crystal	space group	system	functional	remark	result	measured
gold scandium oxide AuScO2	No. 194	(0001) plane strained biaxially by -1.5%	GLLB-SC	-	conduction-band effective mass 0.64 m_e	-
HfZrO3Te	-	atomically thin sheet, +2% uniaxial strain along the shortest lattice vector, other dimensions fixed	DFT (PBE)	doubtful	electron affinity χ 4.3 eV	-
C (carbon)	No. 206	(110) plane strained biaxially by -2.4%	Tersoff (force field)	-	atomic volume 5 Å³ per atom	unstrained C (Fd-3m): volume = 5.67 Å³/atom (diffraction)
ordered WSe1.75S0.25	-	atomically thin sheet	DFT (r2SCAN)	doubtful	ionization potential (IP) 5.3 eV	-
LaPbAlHfO6	No. 216	-	DFT-LDA	-	calculated bandgap 3.1 eV	-
hafnium tungsten oxide HfWO5	No. 5	(100) plane strained biaxially by +3.6%	HSE06@PBE	-	calculated min. direct gap 4.076 eV	-
SnGeC12	R3m	-	DFT (PBEsol)	-	mean density of states in a window of roughly ±0.4 eV centred on E_F 0.104 states/eV per atom	-
intermetallic CeLaCu4	No. 216	-	DFT (PBEsol)	-	atomic volume 17 Å³ per atom	-
In2SbAs	P-4m2	at 4 GPa	DFT (PBE)	-	atomic volume 31 Å³ per atom	-
BaSi2 (barium silicide)	No. 166	-	MACE-MPA-0 (machine-learned potential)	-	E_f -0.3 eV per atom	BaSi2 (Pnma): formation enthalpy = -36.6 kcal/mol, or -0.529 eV/atom (298 K)
gamma-magnesium dihydride	-	initially orthorhombic Pca2_1	DFT (PBEsol)	without LO-TO splitting	highest Γ-point phonon frequency 1454 cm^-1	-
indium gallium aluminum nitride InGa2Al3N6	No. 8	-	DFT (PBEsol)	-	calculated min. direct gap 2.420 eV	-
In3GaP4	R3m	-	DFT (PBEsol)	-	E_f -0.2 eV per atom	-
ordered Hf0.5Ti0.5NiSn	No. 31	(100) plane strained biaxially by +4.5%	HSE03	doubtful: the gap is so narrow that the bands may be crossed or inverted	calculated min. direct gap 0.090 eV	-
ordered Hf0.25Zr0.75C	No. 221	(110) plane strained biaxially by -1.2%	DFT (PBE)	-	mean density of states in a window of roughly ±0.2 eV centred on E_F 0.141 states/eV per atom	-
titanium niobium vanadium nitride Ti2Nb3VN6	No. 156	-	SevenNet-l3i5 (machine-learned potential)	-	G_Hill 80.23 GPa; VRH-averaged elastic modulus E 218.7 GPa; C11 355.6 GPa; C12 198.7 GPa; C13 232.6 GPa; C33 362.6 GPa	-
MoS2	-	sheet	DFT (PBEsol)	-	electron affinity χ 4.1 eV	-
ordered PbHf0.5Ti0.5O3	No. 225	uniaxially strained by +2.4% along [110]	mBJ	-	calculated bandgap 3.1 eV	-
In2Sc4BN7	No. 44	-	DFT (PBE)	-	conduction-band effective mass 1.45 m_e	-
Ge7Si5	No. 156	-	LAK	-	atomic volume 22 Å³ per atom	-
SbInSeTe2	No. 160	-	PBE+D3(BJ)	-	density 6.529 g/cm³; average nearest-neighbor distance 2.931 Å; cell length a 4.184 Å; c lattice constant 28.73 Å; ⟨d⟩ from the In site to its 6 NNs 2.913 Å	-
intermetallic LaHf2Zr	No. 25	-	DFT (PBE)	-	minimum optical phonon frequency ω_min at the Γ point (imaginary modes negative) 52.54 cm^-1	-
MnHg2Te3	Cm	+1.5% shear strain between [010] and [001]	PET-OMat-S (machine-learned potential)	-	E_strained − E_unstrained 0.292 meV/atom; shear component of the stress tensor 0.172 GPa	-
intermetallic GdFe4Ga2	No. 58	-	PBE+U	-	cell length a 6.666 Å; b 7.795 Å; c lattice constant 4.085 Å	-